DFT results

| crystal | symmetry | case | experiment | method | remark | result |
|---|---|---|---|---|---|---|
| tetragonal BaAg2As2 | I4/mmm, no. 139 | (100) slab, 6.7 Å thick | - | DFT-PBEsol | - | mean density of states in a window of roughly ±0.2 eV centred on EF 0.445 states/eV per atom |
| cubic Si7Ge | P-43m, no. 215 | - | - | GFN1-xTB (tight binding) | - | maximum zone-centre phonon frequency ω_max of the modelled cell 438.8 1/cm; mixing energy relative to Ge and Si in the Fd-3m structure -53.80 meV atom⁻¹ |
| monoclinic Cd3InGaSnO8 | Cm, no. 8 | - | - | DFT-PBEsol | - | calculated band-gap energy 0.34 eV |
| Heusler MnFe2Al | - | - | - | AM05 | not the ground state | mean density of states in a window of roughly ±0.4 eV centred on EF 0.917 states/eV per atom; spin polarisation of the electronic states near the Fermi level 73.59 %; maximum local spin moment 2.230 μ_B |
| monoclinic Sn3GeSi2N8 | Pm, no. 6 | Ce_Sn center (site 1 of 3), 1 in every 6 substituted | - | DFT-PBE | - | energy of substitution -3.11 eV |
| monoclinic MgSc2GeO6 | P21/c, no. 14 | P_O center (site 1 of 3), 1 in every 24 substituted | - | DFT-r2SCAN | - | total magnetic moment per cell 1 μ_B; maximum local spin moment 0.328 μ_B |
| hexagonal ZrMoN2 | P-6m2, no. 187 | - | - | DFT-PBE | - | mean atomic volume 11.0 Å³/atom |
| TaW2Mo | Cmm2 | (010) surface, 9.0 Å film | - | DFT-r2SCAN | doubtful: it includes the strain energy of another functional's geometry | surface energy 3.11 J/m² |
| orthorhombic ZrTiGe2Si2 | F222, no. 22 | - | - | PET-MAD-S 1.6 (machine-learned potential) | - | heat of formation -0.45 eV atom⁻¹ |
| monoclinic Mg2CdC3N6 | C2/m, no. 12 | - | - | DFT-PBEsol | - | density 3.368 g/cm³; average nearest-neighbor distance 1.487 Å; cell length a 5.792 Å; lattice constant b 10.04 Å; c-axis lattice parameter 5.127 Å; interaxial angle β in the conventional cell 111.5 degrees |
| hexagonal WMoSe4 | P-6m2, no. 187 | - | Mo0.5W0.5Se2 (monolayer, P63/mmc): optical gap 1.65 eV (monolayer, 12 K, photoluminescence) | HSE03 | doubtful: the step to a band edge, which was taken from another method's bands, may not hold here | calculated largest energy gap near the Fermi level 1.220 eV; calculated energy separation between the highest filled and lowest empty states 1.220 eV |
| rhombohedral CoAl | R-3m, no. 166 | (10-10) slab, 6.2 Å thick | - | DFT-PBE | - | mean density of states in a window of roughly ±0.2 eV centred on EF 0.959 states/eV per atom; spin polarisation of the electronic states near the Fermi level -32.08 %; maximum local spin moment 1.042 μ_B |
| CdSb4 | P21/c | (001) surface, 18.1 Å film | - | RPBE | - | CBM depth below vacuum 4.43 eV |
| hexagonal WS2 | P63/mmc, no. 194 | Ga_W center, 25% Ga doping | undoped WS2 (P63/mmc): band gap 1.49 eV (scanning tunnelling spectroscopy) | rVV10 | doubtful | calculated largest energy gap near the Fermi level 0.452 eV |
| monoclinic PtPdGe2 | P21/m, no. 11 | - | - | DFT-PBEsol | - | shortest interatomic contact 2.482 Å |
| trigonal BaSrCd4As4 | P-3m1, no. 164 | neutral Cd_As center (4-fold site), 30-atom supercell, referenced to the pure elements | - | DFT-PBE | - | ΔEf 2.40 eV |